Computed values

[DFT (r2SCAN)] Al1 Ga1 O4 Zn1 (Imma): avg. Bader vol. (Zn) = 10.4 Å3, avg. Bader vol. (Ga) = 6.9 Å3, avg. Bader vol. (Al) = 3.2 Å3, avg. Bader vol. (O) = 12.1 Å3
[DFT (r2SCAN)] Ca1 P3 Pd4 (P4/mmm): K0 = 136 GPa
[DFT (r2SCAN)] Ge1 S3 Y4 (I4/mmm): real part of the dielectric constant at a wavelength of 633 nm = 3.2, imaginary part of the dielectric constant at a wavelength of 633 nm = 5.0
[DFT (r2SCAN)] Hf1 Mo1 Ta1 (Imma): K0 = 185 GPa
[DFT (r2SCAN)] Al1 Hf1 Ti2 (P4/mmm): formation energy = -0.25 eV per atom
[r²SCAN+U] O6 Sc1 Sr2 U1 (P2_1/c): me* = 2.00 mₑ
[DFT (r2SCAN)] Al10 Ca1 Mn2 (Cmcm): elastic tensor component C11 = 172 GPa, elastic tensor component C12 = 35.4 GPa, elastic tensor component C13 = 40.6 GPa, elastic tensor component C22 = 189 GPa, elastic tensor component C23 = 33.8 GPa, elastic tensor component C33 = 157 GPa
[DFT (r2SCAN)] La2Ag6In (P-3m1): In 5s PDOS per atom integrated over occupied states = 1.3, indium 5s band centre (filled states only, Fermi level at zero) = -5.87 eV, In 5p PDOS per atom integrated over occupied states = 2.6, indium 5p band centre (filled states only, Fermi level at zero) = -2.20 eV
[DFT (r2SCAN)] Al2 As2 O7 Rb2 (P-3m1): electron effective mass mn* (density of states) = 1.6 mₑ, effective density of states in the conduction band at 300 K = 5.1e+19 per cm³, E_CB2 − E_CB1 = 0.80 eV, valence-band hole effective mass = 8.1 mₑ, effective hole mass for density of states calculations = 19 mₑ, effective DOS Nv (T = 300 K) = 2.1e+21 per cm³
[DFT (r2SCAN)] Co3 Rh3 Ta2 (Pmmm): formation energy = -0.36 eV per atom
[DFT (r2SCAN)] HoIr (Pm-3m): ε2^inter(3 eV) = 7.2, ε2^inter(5 eV) = 15
[DFT (r2SCAN)] Ba2 Ge1 In4 Sn3 (P-4m2): formation energy = -0.42 eV per atom
[DFT (r2SCAN)] AcGaOS2 (Pbcm): V/N = 19.8 Å³/atom
[r²SCAN+rVV10] C2 Cd1 Li2 O6 (R-3): Cd 4d PDOS per atom integrated over occupied states = 10, centre of gravity of the occupied Cd 4d states with respect to the top of the valence band = -6.17 eV, C 2p PDOS per atom integrated over occupied states = 1.4, centre of gravity of the occupied C 2p states with respect to the top of the valence band = -6.19 eV, O 2p PDOS per atom integrated over occupied states = 4.9, centre of gravity of the occupied O 2p states with respect to the top of the valence band = -3.35 eV
[DFT (r2SCAN)] K4O(NO2)2 (Ccce): V/N = 18.9 Å³/atom
[DFT (r2SCAN)] CaCrZr2N4 (Cmcm): highest spin moment in any atom-centred sphere = 1.75 μB
[DFT (r2SCAN)] CdBeSe2 (P-4m2): electron effective mass mn* (density of states) = 0.18 mₑ, effective density of states in the conduction band at 300 K = 1.9e+18 per cm³, E_CB2 − E_CB1 = 1.27 eV, valence-band hole effective mass = 0.64 mₑ, effective hole mass for density of states calculations = 1.4 mₑ, effective DOS Nv (T = 300 K) = 4.1e+19 per cm³
[DFT (r2SCAN)] Bi1 Co2 In1 Nb2 (I-42d): me* = 1.50 mₑ
[DFT (r2SCAN)] Ca3 Mn1 P3 (Imm2): manganese electric field gradient (Vzz) = 2.23 ×10²¹ V/m², η of the EFG at Mn = 0.83, magnitude of CQ(Mn) = 17.8 MHz, highest ν_NQR(Mn) = 4.84 MHz
[DFT (r2SCAN)] Ag1 Ba1 (Pm-3m): V/N = 34.0 Å³/atom; vs expt.: Ag1 Ba1 (Pnma): volume 35.86 Å³/atom (diffraction)
[r²SCAN+rVV10] K3 Se3 Zr1 (C2/m): V/N = 33.5 Å³/atom
[DFT (r2SCAN)] Au3 Eu7 (P6_3mc): formation energy = -0.57 eV per atom
[DFT (r2SCAN)] BaPdPtGa3 (Cmcm): N(EF) including spin-orbit coupling = 0.44 per eV per atom
[DFT (r2SCAN)] KAg2 (P63/mmc): abs. cross section per particle volume (small sphere in water, 400–700 nm) = 39 μm²/μm³, abs. cross section per particle volume (small sphere in water, 700–1350 nm) = 9.8 μm²/μm³